Janus PtSSe, atomically thin sheet, thickness of 5 layers
functional: PBE+D3(BJ)
remark: doubtful
density of states within about 0.2 eV of the Fermi level: 0.172 states/eV per atom

SnSiGe2 in Pm, Co substituting for Si (site 1 of 3), 1 in 6
functional: DFT-PBE
lattice constant a: 7.197 Å
lattice constant b: 4.153 Å
lattice constant c: 10.19 Å
mean distance from the doped site to its 4 nearest neighbours: 2.294 Å
change in volume per atom: -1.722 %

B20 AlPt in P213, (001) surface, 9.7 Å film
functional: DFT-PBEsol
work function: 4.6 eV

ordered Hf0.5Zr0.5O2 in Cmmm, (100) face, slab thickness = 10.4 Å
functional: DFT-PBE
ionization potential: 6.9 eV

Pb3CdS4 in R-3m, (11-20) face, slab thickness = 10.2 Å
functional: DFT-PBEsol
surface energy: 0.4 J/m²

RuGe in Pm-3m, (110) face, slab thickness = 12.7 Å
functional: rev-vdW-DF2
calculated band gap: 0.0 eV
experiment: bulk RuGe (B20 cubic, P213): band gap 0.15 eV (ceramic, electrical resistivity)

BN in P-6m2, neutral V(B) (site 2 of 2), 36-atom host supercell
functional: rev-vdW-DF2
remark: doubtful: the moment doesn't fit the electron count, so bands are partly filled on this k-mesh
net spin moment of the cell: 0.763 μB
largest spin moment on one atom: 0.157 μB

Ni2Si in Fm-3m, neutral Si vacancy, 24-atom cell, Ni-rich
functional: DFT-PBE
formation energy: 1.4 eV

Janus SnSSe in P3m1, sheet, 3 layers
functional: PBE+D3(BJ)
cleavage energy: 0.4 J/m²

β-NaFeO2-type ZnGeN2, (100) face, slab thickness = 13.6 Å
functional: PET-OMAD-S (machine-learned potential)
surface energy: 1.7 J/m²

FeCoNi in Imm2
functional: DFT-PBEsol
density of states within about 0.2 eV of the Fermi level: 1.087 states/eV per atom
mean Fermi velocity: 2.559 10⁵ m/s
spin polarisation near the Fermi level: -71.05 %
largest spin moment on one atom: 2.551 μB

ordered CuIn0.5Al0.5O2 in C2/m, (010) face, slab thickness = 4.5 Å
functional: DFT (LDA)
ionization potential: 5.0 eV

ScGaAlN3 in P3m1
functional: DFT-PBE
elastic constant C13: 103.6 GPa
elastic constant C33: 268.8 GPa
elastic constant C44: 60.45 GPa
Poisson's ratio (Hill average): 0.300

AlGa2As3 in Imm2, Sn(Ga), 1/10 substitution
functional: PET-OMat-S (machine-learned potential)
substitution energy: 0.9 eV

Ga2AlSb3 in Imm2, (010) face, slab thickness = 19.5 Å
functional: RPBE
ionization potential: 4.3 eV

PtPdTe2S2 in Pm, Cl substituting for Te (3-fold site), 1 in 8
functional: PBE+D3(BJ)
density of states within about 0.4 eV of the Fermi level: 0.350 states/eV per atom

InGaO3 in R-3, (0001) face, slab thickness = 19.1 Å
functional: DFT-PBEsol
remark: doubtful: it includes the strain energy of another functional's geometry
surface energy: 1.2 J/m²

rock-salt ScAs in Fm-3m, neutral Cu interstitial, 32-atom cell
functional: DFT-r2SCAN
largest shift of a host atom: 0.214 Å

CdCl2-type CoCl2 in R-3m, sheet, 3 layers
functional: DFT (LDA)
largest spin moment on one atom: 2.406 μB

WN in P63mc
functional: DFT (LDA)
remark: doubtful: it includes the strain energy of another functional's geometry
formation energy: -0.4 eV per atom
experiment: WN (δ, WC-type, P-6m2): formation enthalpy -24.5 kJ/mol (298 K)

WMo2S4TeSe, sheet
functional: PET-OMat-S (machine-learned potential)
energy of mixing from WMo2S4Se2 and WMo2S4Te2 as such sheets: 5.397 meV/atom

ordered In0.25Ga0.75Se0.625S0.375 in P3m1, neutral V(Se) (site 5 of 5), pure-element reservoirs, 48-atom supercell
functional: PBEsol+D3
remark: doubtful: it includes the strain energy of another functional's geometry
formation energy: 3.0 eV

ordered Ga0.2Al0.8Sb in Cm, neutral V(Sb) (next to 3 Al and 1 Ga), 50-atom host supercell
functional: DFT-PBEsol
calculated widest gap near the Fermi level: 0.221 eV
calculated gap between filled and empty levels: 0.000 eV
experiment: Ga0.2Al0.8Sb (alloy, F-43m): band gap 1.49 eV (300 K, cast ingot, p-type 8.6e17 to 2.8e18 cm-3, optical)

YScAlN3 in C2/m, (100) surface, 9.6 Å film
functional: DFT-PBE
mean distance to the nearest neighbour: 2.031 Å
distance between the film's outermost nuclei: 9.179 Å
shortest distance between two atoms: 1.887 Å